Computed values

crystal; symmetry; case; experimental value; theory; mean atomic volume [Å³/atom]
BiInAsP; #160; 1:1 superlattice; -; PET-OMAD-S (machine-learned potential); 23.5
Au2NiRhO4; #166; 2:2 superlattice; -; PBEsol; 11.8
Pt4CuAuIn2; P4/nmm; 2 + 2 superlattice; -; PBEsol; 15.8
SbNbO4; #36; -; SbNbO4 (Pna21): volume 13.47 Å³/atom (diffraction); HSE06; 13.9
Cu2CrSbTe4; #166; 2:2 superlattice; -; PBEsol; 29.8
MgZnO2; #123; 1:1 superlattice; -; HSE06; 9.6
indium(I) bromide (InBr); #225; -; InBr (Cmcm): volume 32.67 Å³/atom (diffraction); PBEsol; 34.2
V2Ni3Pd3; #59; 2:2 superlattice; -; r²SCAN; 12.7
Sc2AlGaN4; Pm; 2 + 2 superlattice; -; PBEsol; 12.3
Cd2Hg2SeTe3; #156; 2:2 superlattice; -; SevenNet-l3i5+D3(BJ) (machine-learned potential); 33.5
AlGaTe2; #123; 3:3 superlattice; -; PBEsol; 24.4
Cu2SnSb; #187; -; -; PET-MAD-S 1.6 (machine-learned potential); 19.0
ScCoC2; #38; -; -; HSE06; 10.3
MoPd3; #139; -; -; PET-OMat-S (machine-learned potential); 15.1
PtAuAl; #65; 1:1 superlattice; -; PET-OMat-S (machine-learned potential); 15.9
B1 zinc oxide; -; -; ZnO (P63mc): volume 11.90 Å³/atom (293 K, diffraction); rigid-ion Morse (force field); 9.1
Sc2RuCu; #225; -; -; HSE06; 16.6
NaLiTiCrSe4; #3; 2:2 superlattice; -; MACE-MPA-0 (machine-learned potential); 20.3
Mn3Co; Pmmn; -; -; r²SCAN; 10.2
HfWSi; #62; -; -; AM05; 16.1
Ir2Si; #62; -; -; PET-OMat-S (machine-learned potential); 13.8
V2RuPt; #47; 2:2 superlattice; -; PBEsol; 13.5
Y2RuZnC; #123; -; -; PBEsol; 18.5
SiGeSe2S2; P21; 2 + 2 superlattice; -; rVV10; 25.8